When CuCl (F-43m) is measured, the volume is 19.90 Å³/atom (diffraction). When zinc-blende cuprous chloride is calculated with DFT (PBEsol), the volume is 18.7 Å³ per atom.
When TiPtSi2 in P21/m (+1.5% biaxial strain in the (001) plane) is calculated with DFT (PBEsol), the volume is 15.5 Å³ per atom.
Measurements on CrCl2 (Pnnm) find a volume of 22.88 Å³/atom (diffraction). We ran SevenNet-l3i5 (machine-learned potential) on chromous chloride (CrCl2) in Pnn2 (remark: doubtful: it relaxed to a cell whose proportions differ from the given one's by over 8%) and found that its volume is 24.5 Å³ per atom.
When PtAgCu4 in Cm is calculated with EAM (force field), the volume is 13.0 Å³ per atom.
When ordered Ta0.5Nb0.5P in Imm2 is calculated with SevenNet-0 (machine-learned potential), the volume is 16.1 Å³ per atom.
We ran DFT (PBE) on SrGaNO2 in P4/mmm and found that its volume is 12.7 Å³ per atom.
We ran MACE-MPA-0 (machine-learned potential) on InBN2 in P3m1 and found that its volume is 10.5 Å³ per atom.
Experiment gives ScAg (Pm-3m) a volume of 19.86 Å³/atom (diffraction). When CsCl-type ScAg is calculated with r2SCAN meta-GGA, the volume is 19.9 Å³ per atom.
We ran DFT (PBEsol) on ThCr2Si2-type SrPd2Sb2 in I4/mmm (+0.75% biaxial strain in the (001) plane) and found that its volume is 23.3 Å³ per atom.
When TaReS4 in P-6m2 is calculated with PBE+D3(BJ), the volume is 17.9 Å³ per atom.
We ran DFT (PBE) on SrCaNb2O6 in P4/mmm and found that its volume is 13.2 Å³ per atom.
When WMoRhCo in Pmmm (at 7.5 GPa) is calculated with DFT (PBE), the volume is 13.6 Å³ per atom.